Crystal, Symmetry, System, Theory, Volume per atom [Å3/atom], experimental value
monoclinic C4H12CuN2O4, P2_1/c, at 0.5 gigapascals, SevenNet-0+D3(BJ) (machine-learned potential), 8.2, "C4H12CuN2O4 (P21/c) at ambient pressure: volume = 8.71 Å³/atom (295 K, diffraction)"